1. Li4Au2SnPb in R3m: PET-OMAD-S (machine-learned potential) C44 17.23 GPa
2. Ti2NbW3Al10 in P4mm: PET-OMAD-S (machine-learned potential) C44 93.99 GPa, VRH Poisson's ratio 0.322
3. Li2Pd3SN8 in R-3m: MACE-MPA-0 (machine-learned potential) C44 35.93 GPa
4. MoNbCN in P3m1: PET-OMAD-S (machine-learned potential) C44 193.6 GPa
5. ScZnInC2 in P-4m2: PET-OMAD-S (machine-learned potential) C44 25.06 GPa, VRH Poisson's ratio 0.286
6. Fe2CoMn in P4/mmm: PET-OMat-S (machine-learned potential) C44 145.9 GPa, VRH Poisson's ratio 0.130, isotropic aggregate VP 5.053 km/s, transverse sound velocity vt of the polycrystalline aggregate 3.296 km/s, elastic Debye temperature θD 482.7 K
7. SnSi5Ge6 in P-4m2: PET-OMAD-S (machine-learned potential) C44 45.87 GPa
8. W5MoN6 in P-6m2: PET-OMat-S (machine-learned potential) C44 84.06 GPa, VRH Poisson's ratio 0.337, isotropic aggregate VP 6.047 km/s, transverse sound velocity vt of the polycrystalline aggregate 3.000 km/s, elastic Debye temperature θD 460.2 K
9. metallic rhodium in Fd-3m: PBE C44 91.22 GPa, maximum site-projected spin moment 0.828 μ_B, VRH Poisson's ratio 0.327, isotropic aggregate VP 5.164 km/s, transverse sound velocity vt of the polycrystalline aggregate 2.619 km/s, elastic Debye temperature θD 353.7 K [experiment: Rh (Fm-3m): Poisson's ratio = 0.26 (polycrystal, 295 K), transverse speed of sound = 3.64 km/s (polycrystal), Debye temperature = 480 K (compiled low-temperature limit); Rh (fcc, Fm-3m): longitudinal speed of sound = 6190 m/s (293 K)]
10. Hg5S4Te in I-4m2: Stillinger-Weber (force field) C44 25.75 GPa, VRH Poisson's ratio 0.352, isotropic aggregate VP 3.352 km/s, transverse sound velocity vt of the polycrystalline aggregate 1.601 km/s, elastic Debye temperature θD 179.6 K
11. CuAu-ordered Ga2SbAs: PBE C44 40.63 GPa, VRH Poisson's ratio 0.243, Vickers hardness (empirical model) 4.923 GPa, isotropic aggregate VP 4.308 km/s, transverse sound velocity vt of the polycrystalline aggregate 2.509 km/s, elastic Debye temperature θD 276.4 K
12. In2Ga3NAs4 in R3m: SevenNet-l3i5+D3(BJ) (machine-learned potential) C44 17.87 GPa, VRH Poisson's ratio 0.333, Vickers hardness (empirical model) 3.355 GPa, isotropic aggregate VP 3.998 km/s, transverse sound velocity vt of the polycrystalline aggregate 1.999 km/s, elastic Debye temperature θD 236.6 K
13. W4AlC3 in P63/mmc: PET-OMAD-S (machine-learned potential) C44 120.6 GPa
14. Y2ScInN4 in R3m: PET-OMat-S+D3(BJ) (machine-learned potential) C44 92.35 GPa
15. LaMnAg2 in P4/mmm: PET-OMat-S (machine-learned potential) C44 31.50 GPa, VRH Poisson's ratio 0.344
16. HfZrTaN3 in P3m1: PET-OMat-S (machine-learned potential) C44 170.8 GPa, VRH Poisson's ratio 0.311, isotropic aggregate VP 5.979 km/s, transverse sound velocity vt of the polycrystalline aggregate 3.128 km/s, elastic Debye temperature θD 461.7 K
17. NbAl in P4/mmm: MACE-MPA-0 (machine-learned potential) C44 102.8 GPa, VRH Poisson's ratio 0.391, isotropic aggregate VP 6.521 km/s, transverse sound velocity vt of the polycrystalline aggregate 2.758 km/s, elastic Debye temperature θD 362.0 K
18. InBAsSb in P3m1: PW91 (remark: doubtful) C44 28.41 GPa, VRH Poisson's ratio 0.257, Vickers hardness (empirical model) 5.356 GPa, isotropic aggregate VP 4.424 km/s, transverse sound velocity vt of the polycrystalline aggregate 2.531 km/s, elastic Debye temperature θD 289.6 K
19. Hf3Ge3N8 in P-6: PET-OMAD-S+D3(BJ) (machine-learned potential) C44 33.46 GPa, VRH Poisson's ratio 0.379, isotropic aggregate VP 4.964 km/s, transverse sound velocity vt of the polycrystalline aggregate 2.189 km/s, elastic Debye temperature θD 303.3 K
20. Sn3STe2 in P-3m1: WC C44 51.42 GPa, VRH Poisson's ratio 0.254, isotropic aggregate VP 3.909 km/s, transverse sound velocity vt of the polycrystalline aggregate 2.246 km/s, elastic Debye temperature θD 241.8 K
21. ScVZn2 in P4/mmm: SevenNet-l3i5 (machine-learned potential) C44 75.01 GPa, VRH Poisson's ratio 0.374
22. Sr3HfSn2O9 in P4/mmm: SevenNet-0 (machine-learned potential) C44 73.14 GPa
23. InGaSb2 in P3m1: PBE+D4 (remark: doubtful) C44 18.69 GPa, VRH Poisson's ratio 0.284, Vickers hardness (empirical model) 3.501 GPa, isotropic aggregate VP 3.721 km/s, transverse sound velocity vt of the polycrystalline aggregate 2.045 km/s, elastic Debye temperature θD 213.7 K
24. In2GaSb3 in P3m1: RPBE C44 18.99 GPa